Calculated properties

Q: What does HSE06 give for Pt3Pd3Ag3CdIn2 (space group Cmm2)?
A: The mean atomic volume is 16.8 Å3/atom.

Task: estimate the SevenNet-l3i5 (machine-learned potential) result for HfZr2Al (space group P4/mmm, tetragonal).
Answer: arithmetic mean of the Voigt and Reuss shear moduli 29.40 GPa, Hill-averaged Young's modulus 80.58 GPa, C11 132.4 GPa, C12 84.32 GPa, C13 90.28 GPa and C33 141.3 GPa

Q: What does HSE06 give for Fe2IrAu (space group C2/m) (remark: doubtful: this method may have relaxed the cell to another structure than the given one)?
A: The maximum spin magnetic moment on a single atom is 3.516 μ_B.

Q: What does rVV10 give for In2Bi2Se5 (space group P-3m1, trigonal)?
A: The min. optical phonon freq. at Γ (imag. as negative) is -33.13 cm-1.

Q: What does PBEsol give for Ca2SnO4 (calcium orthostannate) (space group Cmce, orthorhombic)?
A: The mean atomic volume is 13.5 Å3/atom.
Experiment gives Ca2SnO4 (Pbam) a volume of 13.02 Å³/atom (diffraction).

Task: estimate the r2SCAN result for MgZn3Hg2O6 (space group Pm, monoclinic).
Answer: ΔHf -1.38 eV per atom

Q: What does PET-OMat-S (machine-learned potential) give for AuCu4Ag (space group F-43m, cubic)?
A: The arithmetic mean of the Voigt and Reuss shear moduli is 38.83 GPa, the Hill-averaged Young's modulus is 105.5 GPa, the C11 is 162.4 GPa, the C12 is 104.8 GPa, the C44 is 47.42 GPa and the νH is 0.358.

Q: What does PET-OMAD-S (machine-learned potential) give for Y2ZrScP2 (space group Immm) (+0.8% biaxial strain in the (001) plane)?
A: The min. optical phonon freq. at Γ (imag. as negative) is 131.4 cm-1.

Task: estimate the r2SCAN result for IrRh2Pt (space group I-4m2, tetragonal).
Answer: mean atomic volume 14.2 Å3/atom

Q: What does LDA give for ScNiGe (space group P-62m, hexagonal)?
A: The near-Fermi-level density of states (DOS, window half-width ≈ 0.2 eV) is 0.603 states/eV per atom.

Q: What does rev-vdW-DF2 give for ScAg5 (space group P4/mmm)?
A: The near-Fermi-level density of states (DOS, window half-width ≈ 0.2 eV) is 0.437 states/eV per atom.

Task: estimate the HSE06 result for Ni5Si (space group C2/m).
Answer: near-Fermi-level density of states (DOS, window half-width ≈ 0.4 eV) 0.313 states/eV per atom, spin polarization P close to the Fermi level -17.41 % and maximum spin magnetic moment on a single atom 0.941 μ_B

Q: What does r2SCAN give for anatase-type zirconium dioxide (at 12 GPa)?
A: The mean atomic volume is 13.6 Å3/atom.
In experiments on ZrO2 (P21/c) at ambient pressure, the volume is 11.73 Å³/atom (298 K, diffraction).

Task: estimate the PBEsol result for BaCrNiAs2 (space group I-4m2).
Answer: near-Fermi-level density of states (DOS, window half-width ≈ 0.2 eV) 0.523 states/eV per atom, spin polarization P close to the Fermi level 52.02 %, arithmetic mean of the Voigt and Reuss shear moduli 42.13 GPa, Hill-averaged Young's modulus 106.0 GPa, C11 135.9 GPa and C12 39.97 GPa

Q: What does r2SCAN give for ZrV3Co2 (space group Fmm2, orthorhombic)?
A: The mean atomic volume is 13.8 Å3/atom.

Q: What does PBEsol give for Ga3AlN3Sb (space group R3m, rhombohedral) (remark: without LO-TO splitting)?
A: The highest optical phonon frequency at Γ is 515 cm-1.

Q: What does r2SCAN give for BaSrAg2S2Se (space group Cm, monoclinic)?
A: The total (electronic + ionic) dielectric constant is 12.1.

Task: estimate the HSE03 result for AuSn (space group P6/mmm) (on the lattice of CuSn).
Answer: min. optical phonon freq. at Γ (imag. as negative) -93.77 cm-1

Q: What does PET-OMAD-S (machine-learned potential) give for Sc2InAlN4 (space group R-3m, rhombohedral) (ε_biax = -0.75% in the (0001) plane)?
A: The orientation-averaged phonon thermal conductivity at 300 K is 10.07 W/(m·K), the phonon thermal conductivity κph in the plane normal to c at 300 K is 12.12 W/(m·K), the κL along the c axis at 300 K is 5.968 W/(m·K) and the directionally averaged lattice thermal conductivity at 300 K without isotope scattering is 10.08 W/(m·K).

Q: What does r²SCAN+rVV10 give for PtNi2Si4 (space group R-3m) (at 3 GPa)?
A: The mean atomic volume is 13.3 Å3/atom.

Q: What does r²SCAN+rVV10 give for SnMoS4 (space group Amm2, orthorhombic)?
A: The calculated band gap is 0.00 eV.

Task: estimate the PBEsol+D3(BJ) result for RbGaGeBr5Cl (space group P1, triclinic) (remark: doubtful: it includes the strain energy of another functional's geometry).
Answer: enthalpy of mixing ΔH_mix from the P312 end members RbGaGeBr6 and RbGaGeCl6 -0.335 meV atom⁻¹

Task: estimate the r²SCAN+rVV10 result for Ta2V2WMn (space group P4mm, tetragonal).
Answer: ΔHf -0.05 eV per atom

Q: What does rVV10 give for AgI (silver(I) iodide) (space group Cmme, orthorhombic)?
A: The crystallographic density Dx is 5.591 g/cc, the mean nearest-neighbor separation is 2.704 Å, the unit cell dimension a is 5.991 Å, the lattice parameter c is 6.996 Å and the average nearest-neighbor distance at the 4-coordinate Ag site is 2.850 Å.
In experiments on AgI (cubic), the density is 5.683 g/cm³ (303 K).